DFT results

When MgCl2 (Pnnm, orthorhombic) is calculated with SevenNet-0 (machine-learned potential) (remark: without LO-TO splitting), the ω_max(Γ) is 285 cm^-1.
When Co2OTe (P21/m, monoclinic) is calculated with SevenNet-0 (machine-learned potential) (remark: doubtful; without LO-TO splitting), the ω_max(Γ) is 338 cm^-1.
When ThRu2Ge2 (I4/mmm, tetragonal) is calculated with PBEsol (remark: without LO-TO splitting), the ω_max(Γ) is 290 cm^-1.
When La2PtAlPb2 (Imm2, orthorhombic) is calculated with PBE (remark: without LO-TO splitting), the ω_max(Γ) is 296 cm^-1.
When hexagonal InN is calculated with PBEsol (remark: without LO-TO splitting), the ω_max(Γ) is 562 cm^-1. When InN (F-43m) is measured, the highest zone-centre phonon is 457 cm⁻¹ (film, Raman scattering).
We ran MACE-MPA-0 (machine-learned potential) on Hf2Zn (I4/mmm, tetragonal) (remark: without LO-TO splitting) and found that its ω_max(Γ) is 141 cm^-1.
We ran PET-OMAD-S+D3(BJ) (machine-learned potential) on BiBr (C2/m, monoclinic) (same cell size and shape as BiI) (remark: without LO-TO splitting) and found that its ω_max(Γ) is 143 cm^-1.
When SnAl2HfO6 (P4/mmm, tetragonal) is calculated with PBE (remark: without LO-TO splitting), the ω_max(Γ) is 810 cm^-1.